{"formula": "W3GeSi5", "sg": "Fmm2", "case": "+4.5% biaxial strain in the (001) plane", "xc": "PET-MAD-S 1.6 (machine-learned potential)", "strain energy per atom [meV/atom]": 66.96, "average in-plane stress (σ_xx + σ_yy)/2 (tensile > 0) [GPa]": 16.30}
{"formula": "B2 LaMg", "sg": "Pm-3m", "expt.": "volume = 31.17 Å³/atom (diffraction)", "xc": "SCAN", "volume [Å³/atom]": 31}
{"formula": "W4Se7Te", "sg": "P3m1, No. 156", "case": "-3.6% biaxial strain parallel to (0001)", "xc": "HSE06@PBE", "calculated E_g^dir [eV]": 1.513}
{"formula": "h-ScN", "sg": "P63/mmc", "expt.": "ScN (Fm-3m): static permittivity = 29.5 (film, spectroscopic ellipsometry)", "xc": "DFT-PBE", "remark": "doubtful", "static dielectric constant κ": 35}
{"formula": "ReMoO5", "sg": "Cc, No. 9", "xc": "DFT-PBE", "shortest Re–neighbor distance in the first coordination shell [angstrom]": 1.843, "longest Re bond length in the first coordination shell [angstrom]": 2.065}
{"formula": "Y3ZrFe14B6", "sg": "P6/mmm", "xc": "DFT-PBE", "largest atomic spin magnetic moment [μ_B]": 2.340}
{"formula": "SnCd2SeTe2", "sg": "Cm, No. 8", "case": "lattice parameters set to SnGe2SeTe2 values", "xc": "DFT-PBE", "⟨d_NN⟩ [angstrom]": 2.940, "average distance from the Cd site to its 6 nearest neighbors [angstrom]": 3.028}
{"formula": "YGa2AlO6", "sg": "R3, No. 146", "xc": "DFT (LDA)", "calculated E_g^dir [eV]": 3.369}
{"formula": "HfTi2Se6", "case": "2D slab, uniaxial ΔL/L_0 = +2.4% along the in-plane direction orthogonal to a shortest lattice vector", "xc": "PET-OMat-S (machine-learned potential)", "strain energy per atom [meV/atom]": 3.873, "uniaxial stress as force per unit width (positive for tension) [N/m]": 1.328}
{"formula": "SiSn", "sg": "Pmma, No. 51", "xc": "DFT-PBEsol", "lowest zone-centre optic mode frequency (negative when imaginary) [cm⁻¹]": 37.68}
{"formula": "SiSH2", "sg": "P4/mmm, No. 123", "xc": "DFT-PBE", "density [g cm⁻³]": 2.058, "⟨d_NN⟩ [angstrom]": 1.817, "lattice parameter along the a axis [angstrom]": 3.388, "c [angstrom]": 4.370, "average distance from the S site to its 2 nearest neighbors [angstrom]": 2.185}
{"formula": "monoclinic indium monoselenide", "expt.": "InSe (gamma (layered), R3m): highest zone-centre phonon = 227 cm⁻¹ (Raman)", "xc": "r2SCAN+D3(BJ)", "remark": "without LO-TO splitting", "highest optical phonon frequency at Γ [cm⁻¹]": 222}
{"formula": "Sc3Ta3Cd2", "sg": "P-4m2, No. 115", "case": "+1% biaxial strain parallel to (100)", "xc": "DFT-PBE", "c [angstrom]": 8.581, "density [g cm⁻³]": 9.190, "⟨d_NN⟩ [angstrom]": 2.986, "shortest Ta–neighbor distance in the first coordination shell [angstrom]": 2.930, "longest Ta bond length in the first coordination shell [angstrom]": 3.195, "relative change in the (100) interplanar spacing [%]": -1.064}
{"formula": "Pb5C4Ge", "sg": "R3m, No. 160", "case": "at 1.5 gigapascals", "xc": "DFT-PBEsol", "lattice parameter along the a axis [angstrom]": 3.800, "c [angstrom]": 48.78, "density [g cm⁻³]": 9.445, "⟨d_NN⟩ [angstrom]": 2.319, "shortest Pb–neighbor distance in the first coordination shell [angstrom]": 2.249, "longest Pb bond length in the first coordination shell [angstrom]": 2.320}
{"formula": "β-gallium nitride", "xc": "PBE+D3(BJ)", "total-energy difference E − E_P63mc [meV/atom]": -264.8}
{"formula": "InGaAs2", "sg": "P3m1, No. 156", "case": "-3% biaxial strain parallel to (10-10)", "xc": "DFT-PBE", "remark": "without LO-TO splitting", "highest optical phonon frequency at Γ [cm⁻¹]": 250}
{"formula": "molybdenum diselenide", "case": "2D slab, in-plane strain: +0.75%, biaxial", "xc": "DFT (r2SCAN)", "average electron effective mass [m₀]": 0.47}
{"formula": "GaAl7N8", "sg": "P3m1, No. 156", "xc": "mBJ", "m_h* (harmonic average over directions) [m₀]": 0.875}
{"formula": "orthorhombic strontium stannate", "sg": "Pnma, No. 62", "case": "at 2.5 gigapascals", "expt.": "SrSnO3 (Pnma) at ambient pressure: volume = 13.07 Å³/atom (diffraction)", "xc": "DFT (r2SCAN)", "volume [Å³/atom]": 13}
{"formula": "Ga2In3BN6", "sg": "Amm2, No. 38", "xc": "DFT-PBEsol", "volume [Å³/atom]": 11}
{"formula": "2H-WSe2", "sg": "P63/mmc", "case": "-2.4% uniaxial strain along [0001]", "xc": "PBE+D3(BJ)", "lowest zone-centre optic mode frequency (negative when imaginary) [cm⁻¹]": 31.19, "average electronic part of the relative permittivity": 13.68}
{"formula": "Co3Cu3Sn2", "sg": "R3m, No. 160", "xc": "PW91", "total magnetic moment per atom [μB/atom]": 0.3}
{"formula": "B3N2P", "sg": "Imm2, No. 44", "case": "+0.8% strain applied along the [100] axis", "xc": "BLYP+D3(BJ)", "calculated E_g^dir [eV]": 1.290}
{"formula": "ZrCu", "sg": "Pm-3m, No. 221", "xc": "EAM (force field)", "volume [Å³/atom]": 16}
{"formula": "Ni3ZnO4", "sg": "Pm-3n, No. 223", "xc": "DFT-PBE", "volume [Å³/atom]": 10}
{"formula": "cubic copper chromite", "expt.": "CuCr2O4 (I41/amd): formation enthalpy = -1293 kJ/mol (298 K)", "xc": "WC", "remark": "doubtful: it includes the strain energy of another functional's geometry", "formation enthalpy [eV/atom]": -1.7}
{"formula": "Mg2Zn3O5", "sg": "Imm2", "case": "+1.5% biaxial strain in the (010) plane", "xc": "rigid-ion Morse (force field)", "strain energy per atom [meV/atom]": 3.510, "average in-plane stress (σ_xx + σ_yy)/2 (tensile > 0) [GPa]": 3.196}
{"formula": "In5Sc3N8", "sg": "Cmm2, No. 35", "case": "-0.75% biaxial strain parallel to (010)", "xc": "CHGNet 0.3.0+D3(BJ) (machine-learned potential)", "strain energy per atom [meV/atom]": 0.640, "average in-plane stress (σ_xx + σ_yy)/2 (tensile > 0) [GPa]": -0.832}
{"formula": "RbCuAlN2", "sg": "P-4m2, No. 115", "case": "+1.5% biaxial strain parallel to (001)", "xc": "PET-OMat-S (machine-learned potential)", "volume [Å³/atom]": 17}
{"formula": "ZrCoAuIn", "sg": "P4mm, No. 99", "xc": "PET-OMat-S (machine-learned potential)", "compression modulus [GPa]": 95}
{"formula": "In2PAs", "sg": "R3m", "xc": "DFT-PBE", "volume [Å³/atom]": 28}
{"formula": "Ag2ScAlO4", "sg": "P-3m1", "xc": "SevenNet-0 (machine-learned potential)", "remark": "without LO-TO splitting", "highest optical phonon frequency at Γ [cm⁻¹]": 678}